## AgLi3Te4 [No. 62]
r²SCAN+rVV10 with independent particles and HSE06's gap, at long wavelengths results
long-wave birefringence by independent particles: 0.683
long-wave refractive index by independent particles: 3.02

## rocksalt ScS
r²SCAN+rVV10 results
volume: 17.5 Å³/atom
experimental value: volume = 17.23 Å³/atom (diffraction)